Computed values

Compound	Space group	System	lab value	Method	Remark	Result
potassium calcium cadmium antimonide (K<sub>2</sub>CaCdSb<sub>2</sub>)	No. 115	-1.2% [100] uniaxial strain	-	PET-MAD-S 1.6 (machine-learned potential)	-	volume 34.4 Å³ per atom
intermetallic TaCuAl<sub>4</sub>	No. 123	-	-	MACE-MPA-0 (machine-learned potential)	-	elastic constant C44 77.03 GPa; Poisson's ratio (Hill average) 0.380
BaNaAuF6	C2	-	-	r²SCAN	doubtful	electron effective mass 9.02 electron masses
Heusler TiNi<sub>2</sub>In	-	-	formation enthalpy = -114 kJ/mol, or -0.295 eV per atom (by high-temperature direct reaction calorimetry)	DFT-LDA	-	formation energy -0.40 eV per atom
ordered Mg<sub>0.2</sub>Hg<sub>0.8</sub>Se<sub>0.4</sub>Te<sub>0.6</sub>	No. 160	-	-	DFT-LDA	-	formation energy -0.28 eV per atom
scandium lanthanum silicide (ScLaSi<sub>2</sub>)	No. 38	-	-	r²SCAN	-	calculated band gap 0.00 eV
KGaSe2	C2/c	+2.4% biaxial strain in the (001) plane	-	DFT-LDA	-	energy relative to the unstrained cell 3.477 meV/atom; mean in-plane stress, positive in tension 0.780 GPa
Zr<sub>2</sub>VC<sub>2</sub>N	No. 139	-	-	MACE-MPA-0 (machine-learned potential)	without LO-TO splitting	highest zone-center phonon 671 cm⁻¹
intermetallic Nb<sub>5</sub>Ru	No. 123	-	-	r²SCAN+rVV10	-	calculated band gap 0.00 eV
intermetallic TaRhCoCu	No. 216	-	-	HSE	-	calculated band gap 0.00 eV
potassium thallium sulfide (KTlS<sub>3</sub>)	No. 36	-	-	DFT-LDA	-	calculated smallest direct gap 0.637 eV
scandium dioxide	No. 2	-	-	r²SCAN	-	lattice constant a 3.483 Å; lattice constant b 5.237 Å; lattice constant c 6.076 Å; density 3.892 g/cm³; mean distance to the nearest neighbour 1.906 Å; shortest distance from Sc to its first shell of neighbours 2.036 Å
CaMgZnAl	F-43m	at 1.5 GPa	-	GGA-PBEsol	-	lowest optical phonon at the zone centre (negative if imaginary) 123.5 cm⁻¹
Cd5SSe3Te	R3m	-	-	GGA-PBEsol	without LO-TO splitting	highest zone-center phonon 273 cm⁻¹
InPS<sub>3</sub>	No. 36	-	-	MACE-MPA-0+D3(BJ) (machine-learned potential)	-	formation energy -0.36 eV per atom
iron gallium sulfide (Fe<sub>2</sub>Ga<sub>2</sub>S<sub>5</sub>)	No. 164	+2.4% [11-20] uniaxial strain	-	rVV10	not the ground state; without LO-TO splitting	highest zone-center phonon 374 cm⁻¹
Cd<sub>2</sub>GeSe<sub>4</sub>	No. 121	(001) plane strained biaxially by +0.8%	-	r²SCAN	-	lowest optical phonon at the zone centre (negative if imaginary) 51.08 cm⁻¹; mean electronic relative permittivity 6.117; long-wavelength refractive index (mean over directions) 2.473
intermetallic Pt<sub>5</sub>In	No. 12	-	-	HSE	-	density of states within about 0.4 eV of the Fermi level 0.667 states/eV per atom
CN	No. 58	-	-	PBEsol+D3	-	calculated band gap 3.77 eV
wurtzite ZnS	P63mc	-	ZnS (F-43m): thermal conductivity = 27 W/(m K) (300 K); ZnS (cubic, F-43m): thermal conductivity = 27 W/(m K) (single crystal, undoped); ZnS (wurtzite, P63mc): thermal conductivity = 27 W/(m K) (in the basal plane)	r²SCAN	-	mean lattice thermal conductivity at 300 K 38.18 W/(m K); lattice thermal conductivity across the c axis at 300 K 38.02 W/(m K); lattice thermal conductivity along the c axis at 300 K 38.48 W/(m K); mean lattice thermal conductivity at 300 K with a single isotope of each element 42.28 W/(m K)
hafnium zirconium molybdenum nitride (Hf<sub>2</sub>ZrMoN<sub>4</sub>)	No. 47	-	-	GGA-PBEsol	-	formation energy -1.50 eV per atom
intermetallic WRhNi<sub>4</sub>	No. 216	-	-	GGA-PBEsol	-	lowest optical phonon at the zone centre (negative if imaginary) 111.9 cm⁻¹; electron-phonon coupling constant λ 0.259; electrons' mean free path at 300 K 3.792 nm
intermetallic SrCuSn<sub>3</sub>	No. 107	-	-	GGA-PBEsol	-	elastic constant C33 89.46 GPa; elastic constant C44 19.90 GPa; Drude plasma energy (mean over directions) 5.110 eV; Drude plasma energy (in the basal plane) 6.019 eV; Drude plasma energy (along c) 2.428 eV; resistivity times mean free path, ρλ (mean over directions) 18.73 10⁻¹⁶ Ω m²
ordered Cs<sub>0.25</sub>K<sub>0.25</sub>Rb<sub>0.5</sub>LiTe	No. 107	(001) plane strained biaxially by -0.75%	-	r²SCAN	without LO-TO splitting	highest zone-center phonon 322 cm⁻¹